Compound, Space group, System, Method, Remark, Highest zone-center phonon frequency [cm-1], measured
AlHg₃La, I4mm, +0.5% equibiaxial strain in (001), DFT (PBEsol), without LO-TO splitting, 307, -
MoNZr, P4/nmm, -, DFT (PBEsol), without LO-TO splitting, 566, -
Ge3C, R-3m, +2.4% biaxial strain in the (0001) plane, MACE-MPA-0 (machine-learned potential), without LO-TO splitting, 493, -
Ag5Al, P4/mmm, -1.5% uniaxial strain along [100], PET-OMAD-S (machine-learned potential), without LO-TO splitting, 250, -
HfInTiZn, P4mm, +2.4% equibiaxial strain in (001), DFT (r2SCAN), without LO-TO splitting, 222, -
CoCr₂, Fd3̄m, "-1.5% (111) biaxial strain, out-of-plane dimension fixed", DFT (PBEsol), without LO-TO splitting, 376, -
Y3Pt2CuAl3, P-62m, -, DFT (PBEsol), without LO-TO splitting, 275, -
Ca₂ClO₃Sc, P4/nmm, fixed Sr₂ScO₃Cl cell, DFT (PBEsol), without LO-TO splitting, 687, -
Cl₂HfI₄Rb₂, C2/m, "ε_[100] = -1%, uniaxial", DFT (r2SCAN), without LO-TO splitting, 293, -
BaGa₃La₂, P4/mmm, -, DFT (r2SCAN), without LO-TO splitting, 123, -
AgPd₄, R3̄m, -, DFT (r2SCAN), without LO-TO splitting, 208, -
ordered CdSe₀.₂Te₀.₈, R3m, -3% equibiaxial strain in (0001), Stillinger-Weber (force field), without LO-TO splitting, 244, -
BiIn₄Ni, P4/mmm, -, DFT (r2SCAN), without LO-TO splitting, 175, -
Ga₂V₂Y, I4/mmm, P = 5 GPa, DFT (PBEsol), without LO-TO splitting, 293, -
SV, Pnma, -, CHGNet 0.3.0 (machine-learned potential), without LO-TO splitting, 418, -
ordered Al₀.₅Ga₀.₅N, R3̄m, -, DFT (PBEsol), without LO-TO splitting, 684, -
rhombohedral BaO₃Ti, -, P = 4 GPa, DFT (PBEsol), without LO-TO splitting, 508, "BaO3Ti (R3m) at ambient pressure: highest zone-centre phonon 522 cm⁻¹ (single crystal, Raman scattering)"
Li2BiSbSe4, P2/m, -, SevenNet-0 (machine-learned potential), without LO-TO splitting, 213, -
orthorhombic Bi₂O₅Si, Cmc2₁, "ε_[100] = -1%, uniaxial", DFT (r2SCAN), without LO-TO splitting, 1031, -
Al3PSb2, P3m1, on the lattice of Ga3PSb2, DFT (r2SCAN), without LO-TO splitting, 428, -
Cd₂SeTe₂Zn, I4̄m2, -, DFT-LDA, without LO-TO splitting, 193, -
B₂CaO₆Zr, R3̄c, -, MACE-MPA-0 (machine-learned potential), without LO-TO splitting, 1171, -
ordered FrTlI₁.₅Br₀.₅, Pm, "ε_[001] = +1%, uniaxial", hybrid DFT (HSE06), without LO-TO splitting, 69, -
Ca₂PtSn, P4/mmm, -, DFT (PBEsol), without LO-TO splitting, 215, -
ordered PbSnSeS₀.₅Te₀.₅, Cm, +3% equibiaxial strain in (001), hybrid DFT (HSE06), "doubtful: the cells may differ in a second way, such as a distortion that only some of them made, so their differences needn't come from the stated change; without LO-TO splitting", 174, -
Cd2Al2Se5, P-3m1, -, r²SCAN+D3(BJ), without LO-TO splitting, 470, -
HfPt₂Se₈Sn, P2/m, "ε_[100] = -1.2%, uniaxial", MACE-MPA-0+D3(BJ) (machine-learned potential), without LO-TO splitting, 230, -
hexagonal O₂SY₂, -, -, DFT (r2SCAN), without LO-TO splitting, 468, -
BaNNa, I4mm, -, SevenNet-l3i5 (machine-learned potential), without LO-TO splitting, 374, -
PtSSe₅Sn₂, P3m1, P = 6 GPa, r²SCAN+rVV10, without LO-TO splitting, 320, -
Cr₂O₃, R3̄c, -, DFT (r2SCAN), not the ground state; without LO-TO splitting, 653, -
Ti2S4Br3Cl, P1, on the lattice of Hf2S4Br3Cl, r²SCAN+D3(BJ), without LO-TO splitting, 590, -